Calculated properties

compound & symmetry & case & method & average volume per atom [Å3/atom] & experiment \\
\hline
Na2MnRuO4 & P2/m & - & r²SCAN+U & 11 & - \\
Pu(OH)3 & P63 & - & r²SCAN+rVV10 & 9 & - \\
CsCu3Te2 & C2/m & - & r²SCAN+rVV10 & 25 & - \\
Cs2Ni3Se4 & Fmmm & - & r²SCAN & 27 & - \\
CoMnF6 & R-3 & - & PBE+U & 13 & - \\
KSiB2 & I4/mmm & - & r²SCAN & 18 & - \\
CsV2O5 & P4/n & - & r²SCAN+U & 19 & CsV2O5 (P21/c): volume = 16.89 Å³/atom (diffraction) \\
LuSeF & Pnma & - & r²SCAN & 20 & - \\
Fe2SiN3 & Cmc21 & - & r²SCAN & 11 & - \\
Si3H3OBr7·2H2O & P1 & NSP calculation & r²SCAN+D4 & 21 & - \\
Fe3V5O12 & R3 & - & r²SCAN+U & 10 & - \\
Ba2Ca2As2O & I4/mmm & - & r²SCAN+rVV10 & 27 & - \\
RhOsS3 & R32 & - & r²SCAN & 16 & - \\
GdMg4Rh5 & P4/m & - & r²SCAN & 16 & - \\
LiGaSi2N4 & Pmn21 & - & HSE & 10 & - \\
LaNbO4 & I41/a & - & GGA-PBE & 14 & LaNbO4 (C2/c): volume = 13.85 Å³/atom (diffraction) \\
K2CoMn2S4 & C222 & - & GGA-PBE & 22 & - \\
MnPt3O7 & R-3 & - & r²SCAN+U+rVV10 & 12 & - \\
KB3O5 (potassium triborate) & P21/c & - & r²SCAN+rVV10 & 11 & - \\
C15 ZrV2 & Fd-3m & - & GGA-PBEsol & 16 & volume = 17.09 Å³/atom (diffraction) \\
TaOsP & Pnma & - & r²SCAN & 14 & - \\
BaMn(CO3)F2 & P63/m & - & r²SCAN+U & 13 & volume = 12.95 Å³/atom (diffraction) \\
YbMgNiH4 & P213 & - & r²SCAN & 10 & - \\
ScVCrSn & F-43m & - & r²SCAN+rVV10 & 18 & - \\
CaEu3Pt4 & Pmm2 & - & GGA-PBE & 24 & - \\
Li2Ni3F12 & R-3 & - & r²SCAN & 10 & - \\
Ti3Co4Rh2Sn3 & I4/mmm & - & r²SCAN & 15 & - \\
Na2NiS2 & Ibam & - & r²SCAN & 20 & - \\
Fe3Os2 & R-3m & - & r²SCAN & 13 & - \\
CoWCl7 & P42/mmc & - & r²SCAN+rVV10 & 26 & - \\
Ca2Pd4GeAs & Pmn21 & - & r²SCAN & 18 & - \\
Sr2CrRuO6 & I4/m & - & r²SCAN+U & 12 & - \\